Computed values

- InNb3O9 (space group P21): DD-r2SCANH with spin-orbit coupling calculated electronic band gap 4.83 eV
- silver indium molybdate (AgInMo$_2$O$_8$) (space group C2): hybrid DFT (HSE06) calculated electronic band gap 1.23 eV; vs expt.: AgInMo2O8 (phase not stated): optical gap = 2.25 eV (powder, nanostructure, hydrothermal nanosheets, UV-vis diffuse reflectance)
- delafossite copper(I) gallium oxide (space group R$\bar{3}$m): hybrid DFT (HSE06) calculated electronic band gap 2.46 eV; vs expt.: band gap = 2.55 eV (powder, optical absorption)
- kagome-staircase nickel orthovanadate: hybrid DFT (HSE06) calculated electronic band gap 3.80 eV; vs expt.: band gap = 2.35 eV (Kagome staircase, commensurate antiferromagnetic state, single crystal, 1.6 K, optical absorption)